Computed values

DFT-HSE06 gives LiSrAsO₄ (space group P6₁, #169) a theoretical energy band gap of 6.08 eV.

DFT-HSE06 gives InAsS₄ (space group I-4, #82) a theoretical energy band gap of 3.04 eV.

G0W0 with spin-orbit coupling gives cadmium diarsenide (CdAs₂) (space group I4₁22, #98) a theoretical energy band gap of 0.94 eV. Experimentally, CdAs2 (I4122) has a band gap of 1.0 eV (approximate value, crystalline).

DFT-HSE06 gives vacancy-ordered double perovskite cesium tin(IV) chloride (space group Fm-3m, #225) a theoretical energy band gap of 3.94 eV. In experiments on Cs2SnCl6 (Fm-3m), the band gap is 3.9 eV (vacancy-ordered double perovskite).

HSE06+D3 gives AgZnInSe₃ (space group Cm, #8) a theoretical energy band gap of 1.02 eV.

DFT-r2SCAN gives K₂MnS₂ (space group Ibam, #72) a theoretical energy band gap of 2.83 eV.

DFT-HSE06 gives Mg2Ge2SbP3 (space group C2) a theoretical energy band gap of 1.62 eV.

TASK predicts that LiHg₂GaS₄ (space group I-42m, #121) has a theoretical energy band gap of 2.10 eV.

DFT-r2SCAN gives calcite-type aluminum orthoborate (space group R-3c, #167) a theoretical energy band gap of 6.85 eV.

r2SCAN+rVV10 predicts that RbGeICl₂ (space group Cm, #8) has a theoretical energy band gap of 1.02 eV.

HSE06+D3 gives Ba₂CdAs₂ (space group Cmc2₁, #36) a theoretical energy band gap of 1.18 eV.

DFT-HSE06 gives Dy3CrS6 (space group Pnnm) (remark: 4f levels left out) a theoretical energy band gap of 1.14 eV.

DFT-r2SCAN predicts that Ag₃ZrF₇ (space group Cm, #8) has a theoretical energy band gap of 2.10 eV.

r2SCAN+U gives Bi₆Fe₂Ti₃O₁₈ (space group Cm, #8) a theoretical energy band gap of 2.53 eV. When Bi6Fe2Ti3O18 (phase not stated) is measured, the optical gap is 2.5 eV (20-50 nm thick, component of BiOBr heterostructure).

r2SCANh predicts that Si₂BP (space group I-42d, #122) has a theoretical energy band gap of 1.00 eV.

DFT-HSE06 gives CuC₆H₁₀O₄N₂·2H₂O (space group P2₁, #4) a theoretical energy band gap of 3.91 eV.

DFT-HSE06 gives LaAgO₂ (space group R-3m, #166) a theoretical energy band gap of 4.23 eV.

DD-r2SCANH predicts that CaIrO3-type Al2O3 (space group Cmcm) has a theoretical energy band gap of 8.39 eV. In the lab, Al2O3 (α, R-3c) shows a band gap of 8.8 eV (direct).

GW (G0W0 from r2SCAN) gives calcium plumbate (Ca₂PbO₄) (space group Pbam, #55) a theoretical energy band gap of 3.13 eV. As measured, it has a band gap of 2.94 eV (orthorhombic, powder).

DFT-r2SCAN predicts that triclinic magnesium pyroborate has a theoretical energy band gap of 6.04 eV.

DFT-HSE06 gives InAsO₄·H₂O (space group P-1, #2) a theoretical energy band gap of 4.35 eV.

DFT-r2SCAN gives La₁₂Ni₆Zn (space group Im-3, #204) a theoretical energy band gap of 0.00 eV.

DFT-r2SCAN predicts that niobium germanium carbide MAX phase (space group P6₃/mmc, #194) has a theoretical energy band gap of 0.00 eV. In the lab, it shows a band gap of 0 eV (a metal, no gap).

DFT-HSE06 gives Ca₃Hf₂O₇ (space group Cmcm, #63) a theoretical energy band gap of 5.44 eV.